PET-OMat-S (machine-learned potential) gives a monoclinic ordered Sc$_{0.8}$Al$_{0.2}$N(100) slab (C2/m, No. 12) (slab thickness = 13.5 Å) a surface energy per unit area of 3.0 J/m2. r²SCAN gives a C40 vanadium disilicide(0001) slab (P6$_4$22, No. 181) (slab thickness = 10.6 Å) a magnetic moment of 0.3 Bohr magnetons per atom. SCAN predicts that a Ge dopant on an Al site in tetragonal AlCo$_2$Fe (P4/mmm, No. 123) (x_Ge = 25%) has a density of states within about 0.4 eV of the Fermi energy of 0.266 states/eV per atom, a spin polarization near the Fermi level of 27.01 %, a total spin magnetic moment of the cell of 21.6 Bohr magnetons and a highest spin magnetic moment among all atomic sites of 3.018 Bohr magnetons. LDA predicts that a neutral Sc vacancy (site 2 of 3) in ScAlN2 (Cm) (36-atom cell) (remark: doubtful) has a total spin magnetic moment of the cell of 0.081 Bohr magnetons and a highest spin magnetic moment among all atomic sites of 0.015 Bohr magnetons. PBE+D3(BJ) predicts that a two-dimensional structure of monoclinic antimony trisulfide (C2/m, No. 12) (1L nanosheet) has a mean distance to the closest neighbouring atom of 2.502 Å, a geometric thickness (center to center of the outermost atoms) of 6.643 Å, a unit-cell edge length a of 3.788 Å and a unit-cell edge length b of 13.98 Å. PBE+D3(BJ) gives a two-dimensional structure of monoclinic NbS$_2$Se$_2$Sn (Pm, No. 6) (1L nanosheet) a mean distance to the closest neighbouring atom of 2.526 Å, a geometric thickness (center to center of the outermost atoms) of 3.034 Å, a unit-cell edge length a of 3.616 Å and a unit-cell edge length b of 6.634 Å. revPBE predicts that WMoCuAl5 (P4/mmm) has a density of states within about 0.4 eV of the Fermi energy of 0.180 states/eV per atom. PBEsol gives tetragonal copper iron selenide (P$\bar{4}$2m, No. 111) a unit-cell edge length a of 5.346 Å and a c-axis length of 5.328 Å. PBE predicts that neutral interstitial Bi in monoclinic ordered BiBr$_{0.5}$I$_{2.5}$ (Cm, No. 8) (supercell of 24 atoms) (remark: doubtful) has a total spin magnetic moment of the cell of 0.500 Bohr magnetons and a highest spin magnetic moment among all atomic sites of 0.038 Bohr magnetons. PBEsol gives a rhombohedral ordered In$_{0.2}$Ga$_{0.8}$Sb(11$\bar{2}$0) slab (R3m, No. 160) (slab thickness = 6.6 Å) (remark: doubtful) a work function of 4.6 eV. PBE gives an orthorhombic C$_3$Ta$_2$Zr(001) slab (Immm, No. 71) (slab thickness = 4.8 Å) a work function of 4.3 eV. PBE predicts that monoclinic Al$_2$GaInO$_6$ (Cm, No. 8) has a mean atomic volume of 11 Å³/atom. PBE predicts that a cubic Co$_3$Mo(111) slab (Pm$\bar{3}$m, No. 221) (slab thickness = 4.1 Å) has a density of states within about 0.2 eV of the Fermi energy of 1.289 states/eV per atom, a spin polarization near the Fermi level of -51.09 % and a highest spin magnetic moment among all atomic sites of 0.816 Bohr magnetons. PBEsol gives trigonal F$_6$TiTl$_2$ (P$\bar{3}$m1, No. 164) a unit-cell edge length a of 5.872 Å, a c-axis length of 4.778 Å, a density of 6.641 g cm⁻³, a mean distance to the closest neighbouring atom of 2.107 Å and a shortest interatomic contact of 1.881 Å. As measured, F6TiTl2 (P-3m1) has a = 5.961, c = 4.856 Å (powder X-ray diffraction). PBE predicts that the (11-20) surface of InGaAsSb (R3m) (4.4 Å film) has a mean distance to the closest neighbouring atom of 2.549 Å, a vertical distance between the film's topmost and bottommost nuclei of 2.841 Å and a shortest interatomic contact of 2.463 Å. HSEsol predicts that a two-dimensional structure of rhombohedral MoPtSe$_6$Sn (R3, No. 146) (1L nanosheet) has a theoretical min. direct gap of 0.821 eV. PET-OMat-S (machine-learned potential) gives trigonal zinc silicon nitride (P3m1, No. 156) a mean atomic volume of 11 Å³/atom. PBE+D3(BJ) gives trigonal SSnTe (P3m1, No. 156) a unit-cell edge length a of 3.865 Å and a c-axis length of 12.28 Å. PET-OMat-S (machine-learned potential) predicts that a neutral Ge vacancy (site 2 of 3) in trigonal CGeSi$_2$ (P3m1, No. 156) (vs. pure elements, 36 atoms/cell) has a formation energy E$_f$ of -0.7 eV. r2SCAN+D4 gives a two-dimensional structure of monoclinic Bi$_2$Sb$_2$Se$_3$Te$_3$ (C2/m, No. 12) (1L nanosheet) (remark: doubtful: it includes the strain energy of another functional's geometry) a cleaving energy of 0.2 J/m2. PBE predicts that a MoPt2-type Ni$_2$V(001) slab (slab thickness = 15.0 Å) has a density of states within about 0.2 eV of the Fermi energy of 1.090 states/eV per atom. vdW-DF2 predicts that epsilon-GaTe (P-6m2) has a theoretical E$_g$ of 0.2 eV. Experiment gives GaTe (C2/m) a band gap of 1.8 eV (0 K). r²SCAN predicts that a (110)-oriented surface of blue gold (AuIn$_2$) (slab thickness = 9.2 Å) (remark: doubtful) has a density of states within about 0.2 eV of the Fermi energy of 0.381 states/eV per atom. MS2 predicts that Cd6S5Te (P1) has an electron band mass of 0.13 m₀.